Computed values

## CaInO2Cl (space group C2/m), titanium-for-indium substitution (TiIn), 1 out of 6
DFT (PBEsol) results
computed maximum gap around the Fermi energy: 2.837 eV
computed gap between the highest occupied and lowest unoccupied levels: 0.000 eV

## chalcopyrite AgGaSe2 (space group I-42d), iodine-for-selenium substitution (ISe), 1 out of 16
hybrid DFT (HSE06) results
computed maximum gap around the Fermi energy: 1.251 eV
computed gap between the highest occupied and lowest unoccupied levels: 0.000 eV
experiment: undoped AgGaSe2 (I-42d): band gap 1.76 eV (single crystal, 295 K, optical absorption edge)

## cristobalite-type GeO2 (space group P41212), silver-for-germanium substitution (AgGe), 1 out of 8
HISS results
computed maximum gap around the Fermi energy: 2.430 eV
computed gap between the highest occupied and lowest unoccupied levels: 1.058 eV
total spin magnetic moment of the cell: 1 Bohr magnetons
largest atomic spin magnetic moment: 0.385 Bohr magnetons
experiment: undoped GeO2 (amorphous): optical gap 5.63 eV

## LiMgFeO3 (space group C2), neutral vacancy on the iron sublattice (VFe), simulation box of 36 atoms
hybrid DFT (HSE06) results
computed maximum gap around the Fermi energy: 1.681 eV
computed gap between the highest occupied and lowest unoccupied levels: 1.681 eV
total spin magnetic moment of the cell: 2 Bohr magnetons
largest atomic spin magnetic moment: 4.108 Bohr magnetons

## Ca3STe2 (space group P-3m1), neutral lithium interstitial (Li_i), simulation box of 24 atoms
DFT (r2SCAN) results
remark: doubtful: the moment doesn't fit the electron count, so bands are partly filled on this k-mesh
computed maximum gap around the Fermi energy: 1.751 eV
computed gap between the highest occupied and lowest unoccupied levels: 0.000 eV

## Ga3NP2 (space group Imm2)
DFT (r2SCAN) results
computed maximum gap around the Fermi energy: 0.691 eV
computed gap between the highest occupied and lowest unoccupied levels: 0.691 eV

## tavorite-type VPO4F
r²SCAN+D3(BJ) results
computed maximum gap around the Fermi energy: 1.244 eV
computed gap between the highest occupied and lowest unoccupied levels: 0.745 eV

## W3MoSe7Te (space group Pm), neutral vacancy on the tungsten sublattice (VW) (site 3 of 3), simulation box of 24 atoms
HISS+SOC results
computed maximum gap around the Fermi energy: 0.232 eV
computed gap between the highest occupied and lowest unoccupied levels: 0.232 eV

## Ga2Te5 (space group I4/m), copper-for-tellurium substitution (CuTe) (4-fold site), 1 out of 20
DD-r²SCANH results
computed maximum gap around the Fermi energy: 0.535 eV
computed gap between the highest occupied and lowest unoccupied levels: 0.535 eV
total spin magnetic moment of the cell: 1 Bohr magnetons
largest atomic spin magnetic moment: 0.251 Bohr magnetons
experiment: Ga2Te5 (I4/m): smallest direct gap 1.36 eV (film, optical absorption corrected for scattering)

## BeCdSSe (space group P3m1)
DD-RSH-CAM results
computed maximum gap around the Fermi energy: 2.452 eV
computed gap between the highest occupied and lowest unoccupied levels: 2.452 eV

## InAl3As2Sb2 (space group P-4m2), neutral arsenic-on-aluminum antisite (AsAl) (next to 2 As and 2 Sb), simulation box of 32 atoms
hybrid DFT (HSE06) results
computed maximum gap around the Fermi energy: 0.296 eV
computed gap between the highest occupied and lowest unoccupied levels: 0.296 eV

## BeSe, arsenic-for-selenium substitution (AsSe) in a sheet, 12.5% As doping
DFT (PBEsol) results
computed maximum gap around the Fermi energy: 2.287 eV
computed gap between the highest occupied and lowest unoccupied levels: 0.000 eV

## Al3B2As5 (space group I-4m2)
DFT (r2SCAN) results
computed maximum gap around the Fermi energy: 0.846 eV
computed gap between the highest occupied and lowest unoccupied levels: 0.846 eV

## α-Si3N4 (space group P31c)
GW (G0W0@r²SCAN) results
computed maximum gap around the Fermi energy: 6.518 eV
computed gap between the highest occupied and lowest unoccupied levels: 6.518 eV
experiment: optical gap 5.6 eV (powder, diffuse reflectance edge)

## Al7P3As4 (space group P1), neutral vacancy on the aluminum sublattice (VAl) (site 6 of 7), simulation box of 28 atoms
DD-RSH-CAM results
remark: doubtful
computed maximum gap around the Fermi energy: 1.125 eV

## Rb2Cd2OSe2 (space group C2/m)
r²SCAN+D3(BJ)-ATM results
computed maximum gap around the Fermi energy: 1.868 eV
computed gap between the highest occupied and lowest unoccupied levels: 1.868 eV